DFT results

We ran HSE06+D3(BJ) on GeTe₃Y (space group P3̄1m) and found that its me* is 0.39 m₀. When Bi4O7 (space group P-1) (-1% biaxial strain in the (001) plane) is calculated with PBEsol, the average volume per atom is 15.2 Å3/atom. In experiments on unstrained Bi4O7 (P-1), the volume is 15.47 Å³/atom (diffraction).